Simulation summary

We ran MACE-MPA-0 (machine-learned potential) on MgGeSn2N4 (C2) and found that its mean atomic volume is 15.2 Å^3/atom.

When Fe3PtCo4 (P4/mmm) is calculated with EAM (force field), the min. optical phonon freq. at Γ (imag. as negative) is 81.17 cm^-1.

Experiment gives In0.5Al0.5P (zincblende random alloy, F-43m) a smallest direct gap of 2.6 eV (film, low-temperature optical absorption). We ran HSE06 on ordered In0.5Al0.5P (P-4m2) (-0.5% [110] uniaxial strain) and found that its calculated energy band gap is 2.29 eV.

When CO2 (Ima2) is calculated with HSE06@PBE, the calculated E_g (direct) is 9.609 eV.